First-principles data

[HSE06@PBE] LaLuO3 (lanthanum lutetium oxide) in P2_1/m, no. 11: calculated band gap = 5.89 eV; vs measured: LaLuO3 (Pnma): optical gap = 5.6 eV (at an unstated temperature, on a single crystal)
[HSE06@PBE] zinc-blende SiGe: calculated band gap = 1.06 eV; vs measured: Si0.5Ge0.5 (alloy, amorphous): optical gap = 1.43 eV (film, hydrogenated a-Si,Ge:H, about 50 at.% Ge, magnetron sputtered, Tauc plot)
[HSE06@PBE] wurtzite AlN in P63mc: calculated band gap = 5.53 eV; vs measured: band gap = 6.2 eV (wurtzite, 300 K, direct)
[PBE+D3(BJ)] MoSeTe in P-6m2, no. 187, +1.5% biaxial strain in the (0001) plane: calculated band gap = 0.42 eV
[HSEsol] alpha-quartz silicon dioxide: calculated band gap = 7.44 eV; vs measured: band gap = 9.0 eV (quartz, approximate)
[rev-vdW-DF2] bcc strontium: calculated band gap = 0.00 eV; vs measured: Sr (fcc, Fm-3m): band gap = 0 eV (a metal, no gap)
[DFT (LDA)] CsCl-type CsBr in Pm-3m, at 4 GPa: calculated band gap = 4.45 eV; vs measured: CsBr (CsCl type, Pm-3m) at ambient pressure: band gap = 7.3 eV (mostly low-temperature values)
[DFT (LDA)] Cu2Al3 in P-3m1, no. 164, +1.6% biaxial strain in the (0001) plane: calculated band gap = 0.00 eV
[DFT (LDA)] Ba2ZrSnO6 in P4/mmm, no. 123: calculated band gap = 3.23 eV; vs measured: BaZr0.5Sn0.5O3 (alloy, Pm-3m): band gap = 4.2 eV (UV-vis diffuse reflectance at room temperature)
[DFT-r2SCAN] InS (indium monosulfide) in I4/mcm, no. 140: calculated band gap = 0.43 eV; vs measured: InS (orthorhombic, Pnnm): band gap = 2.11 eV (single crystal, 10 K, optical absorption)
[DFT-PBE] CrMoN2 in P-3m1, no. 164, +1% biaxial strain in the (10-10) plane, other dimensions held (remark: doubtful): calculated band gap = 0.00 eV
[rSCAN] NaPSeTe in P3m1, at 1.5 GPa: calculated band gap = 0.18 eV
[DFT-PBE] Na2H2OTe in Pm, no. 6, -3% uniaxial strain along [010]: calculated band gap = 1.34 eV
[HSE06@PBE] BiGaO3 in C2/m, no. 12: calculated band gap = 2.62 eV
[DFT-PBEsol] Sn2Ge3SiN8 in Cm, no. 8, +1% biaxial strain in the (001) plane: calculated band gap = 1.04 eV
[PBE+D3(BJ)] WMoS4 in P-3m1, no. 164: calculated band gap = 0.79 eV; vs measured: WMoS4 (alloy, P63/mmc): band gap = 1.4 eV (photoluminescence at ambient conditions)
[DFT-PBE] Lu2C2O7 in C2/m, no. 12: calculated band gap = 3.82 eV
[r2SCAN+SOC] Au2PdSn3 in P-3m1, no. 164: calculated band gap = 0.00 eV
[DFT (LDA)] Tl3Al3P3SbAs2 in P31m, no. 157: calculated band gap = 0.00 eV
[PBE0@PBE] GaAlBN3 in Cmcm: calculated band gap = 4.28 eV
[DFT-PBEsol] NaNbCl6, sheet: calculated band gap = 2.34 eV
[DFT-PBEsol] PbVN2 in R-3m, no. 166: calculated band gap = 0.00 eV
[DFT (LDA)] PbHgSe2 in P3m1, no. 156: calculated band gap = 0.33 eV
[HSE06@PBE] Ga3AlPAs3 in Amm2, no. 38, +1.6% uniaxial strain along [010]: calculated band gap = 1.34 eV
[DFT (LDA)] Cs2Pb2Br5I in Cmmm, no. 65, -0.8% biaxial strain in the (010) plane: calculated band gap = 1.20 eV
[HSE06@PBE] Mg2Cd2SeTe3 in Cm, no. 8, -0.8% uniaxial strain along [001]: calculated band gap = 1.99 eV
[DFT-PBEsol] cubic CaZrO3 in Pm-3m: calculated band gap = 3.29 eV
[DFT-r2SCAN] gamma-TaNO, -1.6% biaxial strain in the (001) plane: calculated band gap = 2.61 eV; vs measured: unstrained TaNO (C2/m): optical gap = 2.15 eV (roughly, at an unstated temperature)
[DFT-PBEsol] 1T-FeCl2 in P-3m1, started as octahedral (1T): calculated band gap = 0.00 eV
[PBE+D3(BJ)] VPBr in P-6m2, no. 187, on the lattice of TaPBr: calculated band gap = 0.00 eV
[rev-vdW-DF2] Sn2Ge2SeTe3 in Pm, no. 6, -0.5% biaxial strain in the (001) plane: calculated band gap = 0.15 eV
[DFT-r2SCAN] HfTiC2 in P4/mmm, no. 123: calculated band gap = 0.00 eV